Simulation summary

Crystal & Space group & Case & Functional & Remark & Result & experiment \\
\hline
cadmium monosulfide (CdS) & I4/m & - & PET-OMat-S (machine-learned potential) & without LO-TO splitting & highest phonon wavenumber at q = 0 (without LO–TO splitting) 321 cm-1 & CdS (F-43m): highest zone-centre phonon 246 cm⁻¹ (film, 4.1 nm, 100 K, in situ resonant Raman) \\
ordered HgSe₀.₂Te₀.₈ & I4̄m2 & - & GGA-PBEsol & without LO-TO splitting & highest phonon wavenumber at q = 0 (without LO–TO splitting) 148 cm-1 & - \\
AsBi₂In₄P & I4̄ & -0.75% (001) biaxial strain & r²SCAN & without LO-TO splitting & highest phonon wavenumber at q = 0 (without LO–TO splitting) 296 cm-1 & - \\
CGa₂Ti₆ & P4/mmm & uniaxially strained by +2% along [001] & LDA (VWN) & - & electronic density of states near the Fermi level (within about 0.2 eV) 1.059 states/eV per atom & - \\